intermetallic Pd5Au2Cu (I4/mmm) | SevenNet-0 (machine-learned potential) | incompressibility 163 GPa
ordered Mg0.25Cd0.75Ge2 (R-3m) | HSE06 hybrid DFT | heat of formation 0.18 eV/atom
potassium bismuth sulfide (KBiS2) (R3m), under 3 GPa | optB88-vdW | calculated minimum direct band gap 1.757 eV; vs measured: KBiS2 (alloy, Fm-3m) at ambient pressure: band gap 1.23 eV (diffuse reflectance)
KRbNa2ZrTe4 (P2) | r2SCAN meta-GGA | electron effective mass 1.28 m_0
ordered Zn0.25Hg0.75S (I-42m) | HSE06 hybrid DFT | density ρ 6.797 g/cm^3 | mean nearest-neighbour (NN) spacing 2.436 angstrom | cell parameter a 5.797 angstrom | unit cell dimension c 11.57 angstrom | mean distance between the zinc site and the 4 closest atoms 2.362 angstrom
ordered Ge0.5Si2.5C (R3m) | DFT (PBEsol) | heat of formation 0.31 eV/atom
As3Ba4BiO10 (P1) | r2SCAN meta-GGA (remark: without LO-TO splitting) | highest-frequency Γ mode without LO–TO splitting 728 cm^-1
cadmium tin oxide (CdSnO3) (P21/m), -2.25% [010] uniaxial strain | WC | energy difference ΔE with respect to the unstrained lattice 4.005 meV atom⁻¹ | tension-positive uniaxial stress -3.767 GPa